Simulation summary

With PBE, we obtain for MgCdZn2O4 in Cm a m$_e$* of 0.17 m_0.
Calculations on alpha-aluminium oxide in R-3c (-3.6% isotropic strain within the (0001) plane) with HSE06@PBE yield a computed band gap of 8.35 eV. Measurements on unstrained Al2O3 (R-3c) find a band gap of 8.8 eV.
With PBE, we obtain for TmPt$_3$Ni$_{12}$ in P4/mmm a volume of 12.5 Å^3/atom.
Calculations on In$_2$ScAlN$_4$ in Cm (fixed In$_2$GaAlN$_4$ cell) with PBE yield a hole effective mass (harmonic mean over directions) of 1.758 m_0.
Calculations on InGa4P5 in R3m with LDA yield a computed lowest direct bandgap of 1.097 eV.
Calculations on BaAl$_4$Si$_3$ in P4/mmm with PBE yield an electronic DOS in a window of about ±0.2 eV centered on the Fermi energy of 0.387 states/eV per atom, a G$_H$ of 15.32 GPa, a modulus of elasticity (Hill average) of 41.32 GPa, a C11 of 71.39 GPa, a C12 of 34.22 GPa and a C13 of 35.09 GPa.
With PBEsol, we obtain for Zn$_6$S$_2$Se$_3$Te in P3m1 a Debye temperature from elastic constants of 283.1 K.
With PBEsol, we obtain for In$_3$Ga$_2$Al$_2$As$_7$ in R3m (+0.5% isotropic strain within the (0001) plane) a unit-cell edge length a of 4.158 Å, a cell length c of 70.84 Å, a ρ$_{calc}$ of 4.990 g/cm^3, a mean nearest-neighbour (NN) spacing of 2.501 Å, a shortest bond length from Ga to its first coordination sphere of 2.448 Å and a longest Ga bond length in the first coordination shell of 2.518 Å.
With PBEsol, we obtain for LiPb in Fdd2 a volume of 23.0 Å^3/atom. As measured, LiPb (R-3m) has a volume of 22.21 Å³/atom (diffraction).
Calculations on tantalum metal in Fm-3m with MACE-MPA-0 (machine-learned potential) (remark: doubtful: the cell is unstable against strain in DFT) yield a C11 of 85.88 GPa, a C12 of 230.7 GPa and a C44 of -9.10 GPa.
Calculations on gallium(II) sulfide in P6$_3$mc with PBE+D3 yield a formation energy of -0.73 eV per atom. Experiment gives GaS (P63/mmc) a formation enthalpy of -46.4 kcal/mol, or -1.01 eV/atom (298 K, combustion calorimetry).
With B3LYP, we obtain for BaSrZrTiO$_6$ in F-43m (+1% isotropic strain within the (001) plane) a computed band gap of 4.15 eV.
Calculations on GeSi$_2$ in Imm2 (+1.6% isotropic strain within the (001) plane) with GFN1-xTB (tight binding) (remark: without LO-TO splitting) yield a highest-frequency Γ mode without LO–TO splitting of 420 cm-1.
Calculations on Ca$_2$ZnF$_6$ in Immm with SevenNet-0 (machine-learned potential) yield a min. optical phonon freq. at Γ (imag. as negative) of -47.20 cm-1.
With PBEsol, we obtain for γ-silicon nitride in Fd-3m a computed lowest direct bandgap of 3.312 eV. Experiment gives it a band gap of 4.8 eV (c (cubic)).
With PBE, we obtain for L12 Pd$_3$Pt a polycrystalline Poisson's ratio ν (Hill average) of 0.385, a longitudinal sound speed in the polycrystalline material of 4.255 km/s, a v$_t$ (polycrystal) of 1.840 km/s and a Debye temperature from elastic constants of 249.0 K.
Calculations on BeGa$_2$O$_4$ in P2$_1$/m with HSE06@PBE yield a computed band gap of 4.38 eV.
With optB88-vdW, we obtain for merenskyite (palladium ditelluride) an electronic DOS in a window of about ±0.2 eV centered on the Fermi energy of 0.534 states/eV per atom.
Calculations on NaMnF$_4$ in P2$_1$/c (+1% isotropic strain within the (001) plane) with PBE yield a maximum spin magnetic moment on a single atom of 3.684 μ_B, a ΔE vs. the undeformed cell of 0.274 meV/atom and a mean biaxial stress (tension positive) of 0.724 GPa. When unstrained NaMnF4 (P21/c) is measured, the ordered moment is 3.52 μB (for Mn, 4 K, neutron powder diffraction).
Calculations on GeAs2S2Te2 in R3m with rev-vdW-DF2 yield a ρ$_{calc}$ of 5.401 g/cm^3, a mean nearest-neighbour (NN) spacing of 2.701 Å, a unit-cell edge length a of 3.892 Å, a cell length c of 38.09 Å and an average As-site bond length (first coordination sphere) of 2.732 Å.
Calculations on Li$_2$MnF$_5$ in C2/c with TPSS (remark: not the ground state) yield a maximum spin magnetic moment on a single atom of 3.193 μ_B.
Calculations on PdCu5 in C2/m (-0.8% biaxial strain in the (010) plane) with PET-OMAD-S (machine-learned potential) yield a volume of 11.9 Å^3/atom.
Calculations on cubic lead titanium oxide in Pm-3m (input space group Pmmm, No. 47) with PBE yield an energy relative to the Pm-3m phase of -0.01 meV/atom.
With GFN1-xTB (tight binding), we obtain for CuPt-ordered InGaP$_2$ (ε$_{biax}$ = +1.5% in the (0001) plane, all other strains zero) (remark: without LO-TO splitting) a highest-frequency Γ mode without LO–TO splitting of 330 cm-1. In the lab, unstrained InGaP2 (alloy, F-43m) shows a highest zone-centre phonon of 372 cm⁻¹ (infrared transmission).